First-principles data

Formula; Symmetry; Case; Method; Remark; Result; experiment
ZrTa₂PdZn₂; I4mm; -; r²SCAN; -; volume 16.8 Å³/atom; -
Y₃PdAg₂; P4/mmm; -; r²SCAN+SOC; -; density of states within about 0.2 eV of the Fermi level 0.672 states/eV per atom; -
AuSn; Pnma; -; r²SCAN; -; "density 11.92 g/cm³; mean distance to the nearest neighbour 2.810 Å; lattice constant a 8.609 Å; lattice constant b 3.656 Å; lattice constant c 5.589 Å; mean distance from the Sn site to its 8 nearest neighbours 3.081 Å"; AuSn (NiAs type, P63/mmc): density 11.6 g/cm³
Ba2OsH6; Fm-3m; -; PET-OMat-S (machine-learned potential); -; lowest optical phonon at the zone centre (negative if imaginary) 97.88 cm⁻¹; -
ScMoV₄; F4̄3m; -; GGA-PBEsol; -; "density of states within about 0.2 eV of the Fermi level 1.847 states/eV per atom; shear modulus (Hill average) 10.99 GPa; Young's modulus (Hill average) 32.28 GPa; elastic constant C11 177.4 GPa; elastic constant C12 165.9 GPa; elastic constant C44 16.99 GPa"; -
ZnHfO₃; R3c; -; GGA-PBEsol; doubtful; static dielectric constant 30.0; -
BaZn₂Al₂; P4/mmm; -; HSE; -; "density of states within about 0.2 eV of the Fermi level 0.314 states/eV per atom; shear modulus (Hill average) 38.64 GPa; Young's modulus (Hill average) 92.50 GPa; elastic constant C11 106.7 GPa; elastic constant C12 9.86 GPa; elastic constant C13 34.11 GPa"; -
ZrNiSi; P6̄2m; -; PBEsol+DMFT; -; "largest lasting moment of a d shell in the paramagnet 0.069 μB; largest instantaneous moment of a d shell 1.028 μB; mass enhancement of the quasiparticles 1.177"; -
Sr₂AuAg; P4/mmm; -; TM; -; formation energy -0.34 eV/atom; -
IrPt; R-3m; on the lattice of IrRh; r²SCAN; -; "mean distance to the nearest neighbour 2.705 Å; mean distance from the Pt site to its 12 nearest neighbours 2.707 Å"; -
stannite-type Cu₂CdSnTe₄; -; -; PBE0-1/3+SOC; -; calculated smallest direct gap 1.478 eV; -
VSn₃Se₈; P2/m; -; rVV10; -; volume 25.5 Å³/atom; -
KLiSeO₄; F4̄3m; -; HSE; -; formation energy -1.45 eV/atom; -
LaAgZn₂; F4̄3m; -; HISS; -; lowest optical phonon at the zone centre (negative if imaginary) 83.17 cm⁻¹; -
TaNbAu3; Cmcm; -; WC; -; calculated band gap 0.00 eV; -
PtNi; R3̄m; (112̄0) in-plane biaxial strain of +1%; LDA+SOC; -; magnetic moment 0.45 μB/atom; unstrained PtNi (disordered, Fm-3m): saturation moment per atom 0.25 μB (disordered, vibrating sample magnetometer)
Mg2Ge4Te2SSe3; Cm; -; r²SCAN; -; formation energy -0.48 eV/atom; -
L12-ordered Ni₃Co; -; -; GGA-PBEsol; -; "density of states within about 0.4 eV of the Fermi level 1.372 states/eV per atom; spin polarisation near the Fermi level -72.74 %; largest spin moment on one atom 1.707 μB"; Ni3Co (alloy, Fm-3m): ordered moment 1.9 μB (for Co, neutron diffuse scattering)
Ti3RuAl2; P4/mmm; -; HSE; -; "density of states within about 0.2 eV of the Fermi level 0.828 states/eV per atom; elastic constant C11 250.7 GPa; elastic constant C12 77.75 GPa; elastic constant C13 129.2 GPa; elastic constant C33 104.1 GPa; elastic constant C44 -59.12 GPa"; -
K₂FeGeTe₄; I4̄2m; uniaxial strain ∥ [001]: -1%; r²SCAN; -; lowest optical phonon at the zone centre (negative if imaginary) -316.2 cm⁻¹; -
NaAg₃ZrSe₄; P4̄3m; (111) in-plane biaxial strain of -1%; GGA-PBEsol; -; "energy relative to the unstrained cell 0.549 meV/atom; mean in-plane stress, positive in tension -0.325 GPa"; -
AlBN₂; P3m1; (0001) in-plane biaxial strain of -0.5%; HSEsol; -; calculated band gap 5.39 eV; -
Ba₂RhVO₆; Fm3̄m; -; TASK; doubtful; electron effective mass 0.30 m_e; -
Ge7C; Amm2; +1.6% biaxial strain in the (001) plane, other dimensions held; r²SCAN; without LO-TO splitting; highest zone-center phonon 513 cm-1; -